Simulation summary

formula; symmetry; case; method; remark; result; observed
NaBaLaWO₆; F4̄3m; -; r2SCAN; -; volume 15.7 Å³ per atom; -
WC-type tantalum nitride; -; -; HSE06; without LO-TO splitting; top optical phonon 570 cm⁻¹; -
BaPdZn₂Si; I4mm; applied [110]–[001] shear of +4.5%; r2SCAN+D3(BJ)-ATM; -; calculated band gap 0.00 eV; -
Si₃C; Imm2; (001) biaxial strain, ε∥ = -4.5%, ε⊥ = 0; r2SCAN; -; "density of states within about 0.2 eV of the Fermi level 0.171 states/eV per atom; energy relative to the unstrained cell 54.45 meV/atom; mean in-plane stress, positive in tension -13.64 GPa"; -
Au3Pd2; I4/mmm; -; r2SCAN; -; lowest optical phonon at the zone centre (negative if imaginary) 56.50 cm⁻¹; -
monoclinic barium bismuthate; C2/m; under biaxial strain of -1% in the (001) plane; r2SCAN; -; volume 16.4 Å³ per atom; unstrained BaBiO3 (C2/m): volume 16.42 Å³/atom (diffraction)
Sr₂PtAl; R3m; under uniaxial strain of +2% in the [112̄0] direction; HISS; doubtful; energy relative to the unstrained cell 1.608 meV/atom; -
Ag₂Au₂SnSb; P4mm; -; r2SCAN; -; "density of states within about 0.4 eV of the Fermi level 0.305 states/eV per atom; highest zone-centre vibration of the computed cell 139.3 cm⁻¹"; -